DFT results

At the r2SCANh level, HgTiO3 (space group R-3c) shows a net magnetization of 0.00 Bohr magnetons per atom. At the r2SCAN meta-GGA level, Ca2OsH6 (space group Fm-3m) shows a shear modulus of 44.9 GPa and a tensile modulus of 109 GPa. At the DFT (PBE) level, Sr2SiS4 (space group I-42d) shows a net magnetization of 0.00 Bohr magnetons per atom. At the r2SCAN meta-GGA level, YCo4P2 (space group P42/mnm) shows a ΔHf of -0.69 eV/atom. At the r2SCAN meta-GGA level, magnesium tin nitride (space group P4/mmm) (spin-unpolarized) shows a ΔHf of -0.31 eV/atom. According to r2SCAN meta-GGA, Cs2RbYF6 (space group P21/c) has a ΔHf of -3.58 eV/atom. According to r2SCAN+U+rVV10, CrNb2O6 (space group P4_2/mnm) has an atomic volume of 11.1 Å³/atom. At the r2SCAN meta-GGA level, Zr6CoAl2 (space group P-62m) (remark: the magnetic order is undecided) shows a highest magnetic moment on any atom of 0.11 μ_B, a magnetisation μ0M of 0.08 T, a magnitude of the spin polarisation P at the Fermi energy of 12 % and an energy of the lowest non-ferromagnetic order relative to the ferromagnetic state of 2 meV per magnetic atom. According to r2SCAN+rVV10, RhOCl2 (space group P4_2/mcm) has a net magnetization of 0.00 Bohr magnetons per atom. In experiments on GdCl3 (P63/m), the formation enthalpy is -1008 kJ/mol (298 K). At the r2SCAN+rVV10 level, gadolinium(III) chloride (space group P6_3/m) shows a ΔHf of -2.69 eV/atom. According to r2SCAN meta-GGA, rhodium hexafluoride (space group R-3) has a Debye sound velocity of 1.34 km/s, a highest acoustic velocity v_max over all propagation directions of 2.29 km/s, a minimum acoustic velocity v_min over all propagation directions of 1.05 km/s, a characteristic acoustic impedance of the polycrystalline material of 7.6 MRayl and a κ_min (Cahill, 300 K) of 0.42 W/m-K. Experiment gives RbAuBr3 (C2/m) a volume of 33.93 Å³/atom (diffraction). At the r2SCAN meta-GGA level, RbAuBr3 (space group I4/mmm) shows an atomic volume of 33.7 Å³/atom. At the r2SCAN meta-GGA level, K2PdO2 (space group Immm) shows a net magnetization of 0.00 Bohr magnetons per atom. At the HSE06 hybrid DFT level, Lu3GaO6 (space group P2_1/c) shows a calculated minimum vertical gap between the valence and conduction bands of 6.15 eV. According to r2SCAN+U, sodium uranate(V) (space group Pnma) has a bulk modulus B of 92 GPa. According to DD-r2SCANH with spin-orbit coupling, caesium lead iodide (space group R-3) has a calculated Eg of 3.81 eV. According to BEEF-vdW against the same mixture, KCu4S3 (space group P4/mmm) (compare: mixture) has a reaction energy for formation from competing phases with the BEEF-vdW functional of 35 meV per atom. At the r2SCAN meta-GGA level, PrNiTeO6 (space group P2_1/c) shows a ΔHf of -1.90 eV/atom. According to DFT (PBE), CsCu2F6 (space group I4_1/amd) has a ΔHf of -1.84 eV/atom. At the r2SCAN+U level, NaNiAsO4 (space group R-3) shows a crystallographic density Dx of 3.91 g/cm3 and an E_compound − E_competing phases of -9 meV per atom. According to HSE06 hybrid DFT, RbCrS2 (space group R-3m) has a calculated minimum vertical gap between the valence and conduction bands of 2.79 eV. At the HSE06 hybrid DFT level, CdInAlTe4 (space group I-4) shows a calculated minimum vertical gap between the valence and conduction bands of 1.67 eV and a crystallographic density Dx of 5.28 g/cm3. According to r2SCAN meta-GGA, Rh4CuAl3 (space group Pmmm) has a crystallographic density Dx of 8.85 g/cm3, a cohesion energy of 5.46 eV/atom and a density of states at the Fermi level of 0.426 per eV per atom. At the DFT (PBE) level, NdPtCuGe2 (space group P4/nmm) shows an atomic volume of 18.8 Å³/atom.